We ran PET-OMAD-S (machine-learned potential) on rhombohedral ordered In0.4Al0.6N (R-3m) (-1% uniaxial strain along [11-20]) and found that its volume is 9.9 Å³ per atom.
We ran GGA-PBEsol on rhombohedral Ga4AlNSb4 (R3m) and found that its density of states within about 0.2 eV of the Fermi level is 0.146 states/eV per atom.
We ran DFT-LDA on monoclinic Sn2Se3 (C2/m) and found that its calculated band gap is 0.00 eV.
In experiments on BrF3 (Cmc21), the volume is 16.07 Å³/atom (diffraction). We ran PBEsol+D3 on orthorhombic BrF3 (Cmc21) and found that its volume is 14.9 Å³ per atom.
When Li2PbGeTeS2Se (Cm) is calculated with MS2 (remark: doubtful: it includes the strain energy of another functional's geometry), the formation energy is -0.75 eV per atom.
We ran HSE on Cs2NbOF5 (I4mm) and found that its calculated smallest direct gap is 6.388 eV.
When orthorhombic Sc4Bi2AsTe (Cmmm) is calculated with PET-MAD-S 1.6 (machine-learned potential), the transverse speed of sound in a polycrystal is 2.423 km/s and the elastic Debye temperature is 273.1 K.
When orthorhombic Ca2Rh3Ni2B4 (Fmmm) is calculated with GGA-PBEsol, the bulk modulus is 165 GPa.